1. orthorhombic NbO7Y3 [Cmmm]: DFT (r2SCAN) (remark: doubtful) conduction-band effective mass 0.90 m_0
2. monoclinic GeHfN8Si3Sn [Pm], P = 6 GPa: DFT-PBE conduction-band effective mass 0.43 m_0
3. triclinic Cl3CsSr [P1]: DFT-PBE conduction-band effective mass 0.42 m_0
4. orthorhombic GaO4ScZn [Imma]: DFT-PBEsol conduction-band effective mass 0.28 m_0
5. LaSbSc2O6 [R32]: DFT (r2SCAN) conduction-band effective mass 0.47 m_0
6. tetragonal O6SnSr2Ti [I4/m]: LDA+U conduction-band effective mass 0.54 m_0
7. hexagonal InTe [P-6m2]: PBE+D3(BJ) (remark: doubtful: the gap is so narrow that the bands may be inverted) conduction-band effective mass 0.05 m_0; vs measured: InTe (tetragonal, I4/mcm): electron mass 0.09 m_e
8. cubic SrTiO3 [Pm-3m]: DFT-PBEsol conduction-band effective mass 0.54 m_0; vs measured: electron mass 1.8 mₑ (roughly, a density-of-states mass, at light doping, below 9 K, from the electronic specific heat, on Nb-doped single crystals)
9. trigonal Al2InN6Y3 [P31m]: LAK conduction-band effective mass 0.27 m_0
10. SeTeW, atomically thin sheet, isotropic in-plane strain of +1%: r²SCAN+D3(BJ) conduction-band effective mass 0.34 m_0
11. Bi2InSbTe6, atomically thin sheet: MS2 conduction-band effective mass 0.32 m_0
12. rhombohedral Ga5InN6 [R3]: DFT-PBEsol conduction-band effective mass 0.14 m_0
13. rhombohedral BiLiO6Ti2 [R3]: GLLB-SC conduction-band effective mass 1.89 m_0
14. rhombohedral GaN2Y [R-3m]: LAK conduction-band effective mass 0.45 m_0
15. Cu2Al2Se3Te [C2], +0.8% uniaxial strain along [100]: DFT-PBE conduction-band effective mass 0.11 m_0
16. ordered Sb2S0.5Se2.5, atomically thin sheet: DFT-PBEsol conduction-band effective mass 0.12 m_0